First-principles data

[DFT-PBE] LaLi2In [Fm-3m, #225], under 2 GPa: density of states within about 0.2 eV of the Fermi energy = 0.278 states/eV per atom, average Fermi velocity = 3.753 10⁵ m/s
[DFT-PBEsol] Mn3SnC [Pm-3m, #221], -1.2% isotropic strain within the (111) plane: density of states within about 0.2 eV of the Fermi energy = 0.734 states/eV per atom, spin polarisation near the Fermi level = -39.79 %, highest spin magnetic moment among all atomic sites = 1.034 μ_B, strain energy per atom = 4.519 meV atom⁻¹, average in-plane normal stress (+ tensile, − compressive) = -5.373 GPa [observed: unstrained Mn3SnC (cubic antiperovskite, Pm-3m): ordered moment 2.4 μB (powder, for Mn, neutron diffraction)]